Ca4AsSbO (I4mm) was studied in DFT-r2SCAN (remark: without LO-TO splitting), where its top optical phonon equals 379 cm-1.
MgAg2Cu (I4/mmm) (+2.4% (110) biaxial strain, out-of-plane dimension fixed) was studied in DFT-HSE06 (remark: without LO-TO splitting), where its top optical phonon equals 228 cm-1.
Within SevenNet-0 (machine-learned potential), MgCu4P2 (P42/mnm) (-2.4% equibiaxial strain in (001)) (remark: without LO-TO splitting) is found to have a top optical phonon of 361 cm-1.
Within rVV10, Sb4Se3 (R-3m) (at 1 gigapascals) (remark: without LO-TO splitting) is found to have a top optical phonon of 183 cm-1.
Ni2AuAg (Fm-3m) (at the lattice parameters of Ni2AuSn) was studied in AM05 (remark: without LO-TO splitting), where its top optical phonon equals 198 cm-1.
Within DFT-r2SCAN, distrontium germanide (Fm-3m) (remark: without LO-TO splitting) is found to have a top optical phonon of 124 cm-1.
Bi2CrAlO6 (R3) was studied in DFT-PBEsol (remark: without LO-TO splitting), where its top optical phonon equals 696 cm-1.
Within rVV10, silicon tetrachloride (I-42m) (remark: without LO-TO splitting) is found to have a top optical phonon of 558 cm-1.
Hf2AlC MAX phase (P63/mmc) was studied in DFT-HSE06 (remark: without LO-TO splitting), where its top optical phonon equals 616 cm-1.
YPdMgGe2 (I-4m2) was studied in DFT-r2SCAN (remark: without LO-TO splitting), where its top optical phonon equals 309 cm-1.
PdGeSe4 (P2/m) was studied in rVV10 (remark: without LO-TO splitting), where its top optical phonon equals 232 cm-1.
When unstrained ZrC (Fm-3m) is measured, the zone-centre TO phonon is 13 THz (zone-centre optical mode, TO and LO not distinguished). rock-salt zirconium carbide (uniaxial strain ∥ [111]: +1%) was studied in DFT-r2SCAN (remark: without LO-TO splitting), where its top optical phonon equals 407 cm-1.
In experiments on CIN (R3m) at ambient pressure, the highest zone-centre phonon is 2172 cm⁻¹ (78 K, Raman). Within DFT (LDA), CIN (R3m) (at 4 gigapascals) (remark: without LO-TO splitting) is found to have a top optical phonon of 2200 cm-1.
VIr (P4/mmm) (at the lattice parameters of VNi) was studied in PET-OMat-S (machine-learned potential) (remark: without LO-TO splitting), where its top optical phonon equals 344 cm-1.
Within DFT-PBEsol, barium aluminate (Ama2) (+2% equibiaxial strain in (001)) (remark: without LO-TO splitting) is found to have a top optical phonon of 893 cm-1.
ScRhZn4 (F-43m) (+1.2% uniaxial strain along [001]) was studied in DFT-PBEsol (remark: without LO-TO splitting), where its top optical phonon equals 345 cm-1.